Computed values

| Formula | Symmetry | System | Theory | Remark | Result | expt. |
|---|---|---|---|---|---|---|
| PdCuAuZn | P4/nmm | - | the learned potential PET-MAD, at its own relaxed structure and not DFT's | - | volume in a learned potential, at its own relaxed structure 14.32 Å³ per atom; formation energy in a learned potential, at its own relaxed structures -0.297 eV per atom; energy above rivals in a learned potential, at its own relaxed structures 28 meV per atom | - |
| SrCaY2O5 | Cmcm | - | r2SCAN meta-GGA | - | magnetic moment 0.00 μB per atom | - |
| LuMn2P2 | I4/mmm | - | r2SCAN meta-GGA | - | formation energy -0.89 eV per atom | - |
| MgCu5Al2 | P4/mmm | - | DFT (PBE) | - | density 6.13 g/cm³; energy above competing phases 40 meV/atom; cohesive energy 3.41 eV/atom; states at Fermi level 0.25 per eV per atom | - |
| TlRh2SbO6 | P6_3/m | - | r2SCAN+rVV10 | - | shear modulus 31 GPa; Young's modulus 80 GPa | - |
| Ti2AsSe2 | R-3m | - | r2SCAN+rVV10 | - | volume 20.1 Å³ per atom | - |
| lutetium oxide chloride | Pmmn | - | r2SCAN+D4 | - | magnetic moment 0.00 μB per atom | - |
| CsDyZnTe3 | Cmcm | - | DFT (PBE) | 4f levels left out | computed least direct gap 1.39 eV | band gap 2.12 eV (approximate value) |
| alpha-BaZn2P2 | - | - | r2SCAN meta-GGA | - | density 5.17 g/cm³; energy above competing phases -119 meV/atom; cohesive energy 3.20 eV/atom | - |
| Cs2Co2O5 | I2_13 | - | r2SCAN+U | - | largest atomic moment 2.75 μB; magnetisation 0.00 T; lead of parallel spins over the best other order -431 meV per magnetic atom | - |
| cobalt oxide hydroxide | Pnnm | spin-paired calculation | r2SCAN+rVV10 | - | density 5.68 g/cm³; cohesive energy 4.54 eV/atom | CoO2H (NaHF2 type, R-3m): density 4.92 g/cm³ (X-ray density, X-ray powder diffraction) |
| perovskite PrMnO3 | - | - | r2SCAN+U | - | density 6.63 g/cm³; states at Fermi level 0.034 per eV per atom | - |
| half-Heusler LiCaAs | F-43m | start: HSE06 | G₀W₀@HSE06 | - | least direct gap by G0W0 from HSE06 3.48 eV; excess of the least direct gap over the band gap by G0W0 from HSE06 0.39 eV | - |
| ThMnCo4 | F-43m | - | r2SCAN meta-GGA | - | formation energy -0.06 eV per atom | - |
| chlorine difluoride | P-1 | - | r2SCAN+rVV10 | - | volume 16.4 Å³ per atom | - |
| PN2 | Pa-3 | - | r2SCAN meta-GGA | - | magnetic moment 0.00 μB per atom | - |
| BaRu2Sn2 | Fddd | - | r2SCAN meta-GGA | - | bulk modulus 76 GPa | - |
| SiOI2 | Cmc2_1 | - | the Bethe-Salpeter equation (on r2SCAN's bands) | - | binding energy of the lowest singlet exciton by the Bethe-Salpeter equation 1.535 eV; height of the first bright exciton above the lowest singlet 16 meV; separation of the lowest singlet from the first that isn't dark 16 meV; total oscillator strength of the first bright exciton 0.70 per nm³; best-polarised oscillator strength of the first bright exciton 2.1 per nm³; height of the lowest singlet exciton above the lowest triplet 560.5 meV | - |
| UAu2Si2 | I4/mmm | - | r2SCAN meta-GGA | - | largest atomic moment 2.59 μB; size of the spin polarisation at Fermi level 34 % | ordered moment 0.9 μB (for U, give or take 0.1, in an up-up-down pattern of equal moments, at 2 K, by neutron diffraction and magnetisation, on a single crystal) |
| CsAg2F7 | Pmc21 | - | r2SCAN meta-GGA | - | magnetic moment 0.00 μB per atom | - |
| Mn3Sb2As | P6_3/mmc | - | r2SCAN meta-GGA | - | magnetic moment 1.87 μB per atom | - |
| sodium niobium oxide (phase Q) | - | - | r2SCAN meta-GGA | - | density 4.58 g/cm³; energy above competing phases -49 meV/atom; cohesive energy 5.95 eV/atom | NaNbO3 (perovskite type): density 4.556 g/cm³ (X-ray cell volume) |
| perovskite BaZrS3 | Pnma | - | r2SCAN+rVV10 | - | volume 24.9 Å³ per atom | - |
| Cs5I4Br | P4/mmm | - | the RPA on the volume (on PBEsol's orbitals) | - | volume by the RPA 45.00 Å³ per atom | - |